* rhombohedral BiKO$_{2}$ [R-3m]: LDA volume 16.7 Å³ per atom; vs lab value: BiKO2 (C2/c): volume = 18.92 Å³/atom (diffraction)
* rhombohedral Li$_{2}$O$_{6}$PSb [R-3]: PET-MAD-S 1.6 (machine-learned potential) volume 8.7 Å³ per atom
* Ba2ZrTiO6 [Fm-3m], -0.5% uniaxial strain along [111]: PBE volume 14.0 Å³ per atom
* tetragonal BeHg$_{2}$SeTe$_{2}$ [I-4m2]: SevenNet-l3i5 (machine-learned potential) volume 29.6 Å³ per atom
* Na4H3F [Pm-3m], -0.5% uniaxial strain along [110]: PET-OMat-S (machine-learned potential) volume 13.7 Å³ per atom
* MgZnGa4O8 [F-43m]: SevenNet-0+D3(BJ) (machine-learned potential) volume 10.6 Å³ per atom
* HfGeSiN4 [I212121]: PBEsol volume 11.0 Å³ per atom
* hexagonal OSr [P6$_{3}$/mmc], started as P63/mmc: MACE-MPA-0 (machine-learned potential) volume 21.1 Å³ per atom; vs lab value: OSr (Fm-3m): volume = 17.18 Å³/atom (diffraction)
* CoPSe3 [R-3], at 4 GPa: rev-vdW-DF2 volume 18.1 Å³ per atom
* hexagonal Ge$_{2}$Sn [P-6m2], +1% biaxial strain in the (0001) plane: PET-MAD-S 1.6+D3(BJ) (machine-learned potential) volume 27.2 Å³ per atom
* cotunnite (Cl$_{2}$Pb) [Pnma], +1.2% biaxial strain in the (010) plane: PET-OMat-S (machine-learned potential) volume 28.6 Å³ per atom; vs lab value: unstrained Cl2Pb (Pnma): volume = 25.91 Å³/atom (diffraction)
* tetragonal ordered PbS$_{0.5}$Se$_{0.5}$ [P4/mmm], at 3 GPa: r2SCAN volume 26.8 Å³ per atom
* monoclinic Ag$_{3}$Ir$_{3}$Mo$_{2}$W$_{4}$ [Pm], -3% biaxial strain in the (001) plane: PBEsol volume 14.7 Å³ per atom
* rhombohedral AgBr$_{2}$Cu [R3m], +0.75% uniaxial strain along [0001]: GFN1-xTB (tight binding) volume 27.7 Å³ per atom
* tetragonal ordered Mg$_{0.5}$Zn$_{0.5}$O [P4/mmm], -0.75% biaxial strain in the (100) plane: PET-OMat-S (machine-learned potential) volume 9.8 Å³ per atom
* monoclinic CuFe$_{2}$Ni [Cm]: EAM (force field) volume 11.7 Å³ per atom
* ZrS2 [Pca21]: PBEsol volume 19.4 Å³ per atom
* trigonal ordered Si$_{0.5}$Ge$_{0.5}$ [P3m1], at 1 GPa: PET-OMat-S (machine-learned potential) volume 21.7 Å³ per atom
* monoclinic AlAs$_{8}$Ga$_{4}$In$_{3}$ [Pm], +2% biaxial strain in the (001) plane: r2SCAN volume 25.6 Å³ per atom
* orthorhombic NiO$_{4}$W [Cmmm], no spin: rev-vdW-DF2 volume 10.3 Å³ per atom; vs lab value: NiO4W (P2/c): volume = 10.65 Å³/atom (diffraction)
* WSSe [P-6m2]: PBE+D3(BJ) volume 18.6 Å³ per atom
* HfTi3NbN5 [R3m], -0.5% biaxial strain in the (0001) plane: PBE volume 10.2 Å³ per atom
* Zn2SSe [R3m]: PBE+D3(BJ) volume 21.0 Å³ per atom
* Sn2AsF [Pmn21], at 1 GPa: LDA volume 22.8 Å³ per atom